Calculations on Pt6Ga8Si (R-3) with r2SCAN yield a unit cell dimension a of 7.298 angstrom and a c-axis lattice parameter of 15.86 angstrom.
With HSE06, we obtain for β-HfMo2O8 (C2/c) a unit cell dimension a of 11.34 angstrom, a b lattice parameter of 7.958 angstrom, a c-axis lattice parameter of 7.431 angstrom, a crystal density of 5.841 g/cm3, an average nearest-neighbour interatomic distance of 1.816 angstrom and a lattice parameter β (conventional cell) of 122.3 °. Measurements on HfMo2O8 (C2/c) find a = 11.414, b = 7.91, c = 7.439 Å (powder X-ray diffraction, on the paper's own axes).
Calculations on Sc4IrCu2Zn (R-3m) with r2SCAN yield a unit cell dimension a of 4.599 angstrom, a c-axis lattice parameter of 22.59 angstrom, a crystal density of 6.796 g/cm3, an average nearest-neighbour interatomic distance of 2.776 angstrom and a shortest interatomic contact of 2.743 angstrom.
With r2SCAN, we obtain for orthorhombic Cu2CdSnSe2Te2 (Fmm2, no. 42) a unit cell dimension a of 8.556 angstrom, a b lattice parameter of 8.588 angstrom and a c-axis lattice parameter of 11.90 angstrom.
Calculations on orthorhombic Ta5GaSi2 (Fmmm, no. 69) with r2SCAN yield a unit cell dimension a of 9.299 angstrom, a b lattice parameter of 9.301 angstrom and a c-axis lattice parameter of 11.90 angstrom.
With r2SCAN, we obtain for rhombohedral PtPd3Cu3 (R-3, no. 148) a unit cell dimension a of 7.086 angstrom, a c-axis lattice parameter of 13.14 angstrom, a crystal density of 12.30 g/cm3, an average nearest-neighbour interatomic distance of 2.594 angstrom and a shortest interatomic contact of 2.587 angstrom.
Calculations on Se replacing O (4-fold site) in orthorhombic perovskite YGaO3 (1/24 substitution) with HSE06 yield a unit cell dimension a of 5.532 angstrom, a b lattice parameter of 7.769 angstrom, a c-axis lattice parameter of 5.326 angstrom, a mean dopant–neighbour distance over the 4 closest atoms of 2.478 angstrom and an atomic volume change ΔΩ/Ω0 of 4.612 %.
Calculations on rhombohedral CaIn2SnO6 (R3, no. 146) with r2SCAN yield a unit cell dimension a of 5.543 angstrom and a c-axis lattice parameter of 14.77 angstrom.